Q: What does DFT-HSE06 give for KNa4Ca4As4O16F (space group P1)?
A: The theoretical minimum vertical gap between the valence and conduction bands is 5.71 eV.

Q: What does HSEsol give for AuSi2P3 (space group Cmc2_1)?
A: The theoretical minimum vertical gap between the valence and conduction bands is 1.70 eV, the bandgap calculated with spin–orbit coupling (SOC) is 1.36 eV, the density ρ is 5.14 g cm⁻³ and the energy relative to competing phases is 12 meV/atom.

Task: estimate the r2SCAN+rVV10 result for InBeAsTe (space group P3m1).
Answer: atomic volume 25.5 Å³/atom

Q: What does r2SCAN+rVV10 give for the (10-11) facet of In2KSb2 (space group R-3m)?
A: The γ_surf is 0.21 J m-2.

Task: estimate the Meep, on r2SCAN with the gap of HSE06 result for Al4Mg2Ca3Si4P2 (space group C2/m) (gap: HSE06).
Answer: mask-induced best-focus difference between two pitches 13.6 nm and contrast of the reticle's dense line/space pattern 92.0 %

Task: estimate the r2SCAN+rVV10 result for Co5Ta2Ti3Li3Ge5 (space group C2).
Answer: ΔE_f -0.50 eV atom⁻¹

Q: What does r2SCAN+rVV10 give for BiS2 (space group C2/m)?
A: The atomic volume is 26.7 Å³/atom.

Q: What does DFT-r2SCAN give for Sc2NbB5 (space group Cmcm)?
A: The ΔE_f is -0.86 eV atom⁻¹.

Q: What does DFT-PBEsol give for the (100) facet of ZnSc3O (space group Pm-3m)?
A: The γ_surf is 1.45 J m-2.

Task: estimate the DFT-r2SCAN result for GaGe8As (space group R3m).
Answer: G 53 GPa and E 127 GPa

Q: What does DFT-r2SCAN give for the (02-21) facet of NiCo3Fe8 (space group P-3m1)?
A: The γ_surf is 2.48 J m-2.

Q: What does Boltzmann equation in r2SCAN+rVV10 give for BiZn2Sb3 (space group P4_1) (temperature: 300)?
A: The direction-averaged lattice contribution to the thermal conductivity at room temperature from Boltzmann transport theory at the r2SCAN level is 4.28 W m⁻¹ K⁻¹, the minimum over directions of the lattice thermal conductivity κ_l at room temperature from r2SCAN Boltzmann transport is 3.56 W m⁻¹ K⁻¹, the ratio of maximum to minimum directional lattice thermal conductivity at room temperature from the Boltzmann transport equation with the r2SCAN functional is 1.30, the mean phonon Γ/ω at room temperature (r2SCAN BTE) is 1.18 % and the relative coherence contribution to the lattice thermal conductivity at room temperature (BTE, r2SCAN) is 1.59 %.

Task: estimate the Boltzmann equation in r2SCAN result for RbTe2O6 (space group C2/m) (temperature: 300).
Answer: mean phonon Γ/ω (r2SCAN, 300 K) 3.0 % and relative coherence contribution to the lattice thermal conductivity at room temperature (BTE, r2SCAN) 43.14 %

Q: What does DFT-PBEsol give for Mo2W4O15F3 (space group P-3m1)?
A: The magnetization M is 0.00 μB/atom.

Task: estimate the r2SCAN, from the optical spectrum result for TiW6Re3 (space group R-3m).
Answer: intraband plasma frequency 3.99 eV

Task: estimate the r2SCAN+rVV10 result for AlGaMg3Te4 (space group I-4m2).
Answer: density ρ 3.95 g cm⁻³, energy relative to competing phases 60 meV/atom and cohesive energy (E_coh) 3.20 eV atom⁻¹

Task: estimate the DFT-r2SCAN result for FeMnB6 (space group Cm).
Answer: density ρ 4.92 g cm⁻³, energy relative to competing phases 49 meV/atom, cohesive energy (E_coh) 5.79 eV atom⁻¹ and DOS at the Fermi level 0.17 per eV per atom

Q: What does r2SCAN+rVV10 give for the (01-18) surface of WMo3Te8 (space group R3m) (remark: may be polar)?
A: The γ_surf is 0.55 J m-2.

Q: What does AMSET without the carriers' screening of phonons (r2SCAN's bands fitted to HSE06's, with spin-orbit coupling) give for TaCu2AgSe4 (space group P-42m) (temperature: 600, bands: hse06, carriers: holes, doping: 19)?
A: The hole mobility at 600 K (AMSET) is 50 cm2/V·s, the AMSET hole mobility along the second-best axis at 600 K is 38 cm2/V·s, the polar optical phonon (POP) fraction of intrinsic hole scattering at 600 K is 87 %, the 1/τ_POP (holes, pure crystal, 600 K) is 35.8 per ps, the AMSET carrier mobility at a p-type doping level of 10¹⁹ cm⁻³ and T = 600 K is 26 cm2/V·s and the AMSET electrical conductivity at 600 K for a hole concentration of 10¹⁹ cm⁻³ is 41 S/cm.

Q: What does DFT-r2SCAN give for MgSiN2 (space group P4_12_12)?
A: The static relative permittivity is 8.3.
Measurements on MgSiN2 (Pna21) find a static permittivity of 10 (powder).

Task: estimate the DFT-r2SCAN result for Mo2W3Te6S4 (space group P1).
Answer: magnetization M 0.00 μB/atom

Task: estimate the DFT-HSE06 result for wurtzite BeTe.
Answer: theoretical minimum vertical gap between the valence and conduction bands 3.56 eV
As measured, BeTe (zinc blende, F-43m) has a smallest direct gap of 4.1 eV (300 K, optical reflection).

Q: What does DFT-HSE06 give for Nb2CaO6 (space group P-3)?
A: The theoretical E_g is 5.39 eV.

Task: estimate the Boltzmann equation in r2SCAN result for YGe2Si6O (space group R-3m) (temperature: 300).
Answer: direction-averaged lattice contribution to the thermal conductivity at room temperature from Boltzmann transport theory at the r2SCAN level 23.58 W m⁻¹ K⁻¹, smallest principal value of the lattice thermal conductivity tensor at room temperature calculated with the r²SCAN functional 8.68 W m⁻¹ K⁻¹, ratio of the largest to the smallest principal lattice thermal conductivity at room temperature calculated with r2SCAN 3.6, mean phonon Γ/ω (r2SCAN, 300 K) 0.6 % and relative coherence contribution to the lattice thermal conductivity at room temperature (BTE, r2SCAN) 1.36 %

Task: estimate the DFT-r2SCAN result for PbSnTe2 (space group R-3m).
Answer: electronic contribution to the dielectric constant 33.37
Experimentally, Pb0.50Sn0.50Te (alloy, NaCl type, Fm-3m) has an electronic permittivity of 35.3 (4.5e+20 carriers per cm³, 77 K, p-type, Drude fit, infrared reflectivity).

Q: What does DD-r2SCANH with spin-orbit coupling give for WSrSiN4 (space group Pca2_1)?
A: The difference between the lowest direct and fundamental band gaps (E_dir − E_g) in DD-r2SCANH is 0.12 eV.

Q: What does DFT-HSE06 give for Zn3N2 (space group R-3c)?
A: The magnetization M is 0.00 μB/atom.

Q: What does Meep, on r2SCAN give for HgGe5Si2SbAs (space group Imm2)?
A: The wire-grid polarisation extinction ratio for 365 nm light is 54.7 dB and the wire-grid polarizer transmittance at 365 nm is 58 %.

Q: What does HSE06+D3 give for Bi2Se3 (space group C2/m)?
A: The theoretical minimum vertical gap between the valence and conduction bands is 0.88 eV, the density ρ is 7.53 g cm⁻³ and the energy relative to competing phases is 60 meV/atom.
As measured, Bi2Se3 (R-3m) has a density of 7.51 g/cm³ (298 K). As measured, Bi2Se3 (tetradymite, R-3m) has a band gap of 0.27 eV (298 K).

Task: estimate the r2SCAN+rVV10 result for ZnAgPSe4 (space group I-4).
Answer: ΔE_f -0.33 eV atom⁻¹

Task: estimate the r2SCAN+rVV10 result for BiTlS4 (space group Ibca).
Answer: density ρ 6.16 g cm⁻³, energy relative to competing phases 41 meV/atom and cohesive energy (E_coh) 3.14 eV atom⁻¹

Q: What does DFT-HSE06 give for Mg3SbAs (space group P3m1)?
A: The theoretical minimum vertical gap between the valence and conduction bands is 1.17 eV.